At the MACE-MPA-0 (machine-learned potential) level, RbLaAu4O8 (I-4) (-1.2% biaxial strain in the (001) plane) shows a mean atomic volume of 14.9 Å3/atom.
According to DFT-PBE, Cd7Sb (P4/mmm) has a mean atomic volume of 24.1 Å3/atom.
At the PET-MAD-S 1.6 (machine-learned potential) level, MoWTaN3 (Amm2) shows a mean atomic volume of 10.3 Å3/atom.
According to PBE+U, RhVO3 (R3c) has a mean atomic volume of 10.8 Å3/atom.
According to DFT (LDA), MnPS3 (C2/m) (biaxial ε∥ = -1%, (001) plane) has a mean atomic volume of 18.2 Å3/atom.
In experiments on GaCo (Pm-3m), the volume is 11.92 Å³/atom (diffraction). At the DFT-PBE level, CsCl-type GaCo shows a mean atomic volume of 12.1 Å3/atom.
At the PET-MAD-S 1.6 (machine-learned potential) level, InGa2Al2P5 (R3m) (-3% biaxial strain in the (11-20) plane) shows a mean atomic volume of 20.5 Å3/atom.
At the SCAN level, WVN2 (Pmm2) shows a mean atomic volume of 9.3 Å3/atom.
At the PBE+U level, V2TiBa4O10 (I4/mmm) shows a mean atomic volume of 14.1 Å3/atom.
At the DFT-PBEsol level, half-Heusler LiZnAs (F-43m) shows a mean atomic volume of 17.0 Å3/atom.
At the DFT-PBE level, Si3As4 (P-43m) shows a mean atomic volume of 22.1 Å3/atom.
At the PET-OMAD-S+D3(BJ) (machine-learned potential) level, 1T-HfS2 (biaxial ε∥ = +1.5%, (0001) plane) shows a mean atomic volume of 20.7 Å3/atom.
According to DFT-PBEsol, In2Ag2Si (Cm) has a mean atomic volume of 19.5 Å3/atom.
According to MACE-MPA-0 (machine-learned potential), HfW4CN4 (R3m) has a mean atomic volume of 10.9 Å3/atom.
In experiments on Te (P3121), the volume is 33.94 Å³/atom (diffraction). At the DFT-PBE level, trigonal Te shows a mean atomic volume of 35.0 Å3/atom.
At the DFT-r2SCAN level, ordered Ta0.5Nb0.5As0.25P0.75 (Pmm2) (-2.4% [100] uniaxial strain) shows a mean atomic volume of 16.1 Å3/atom.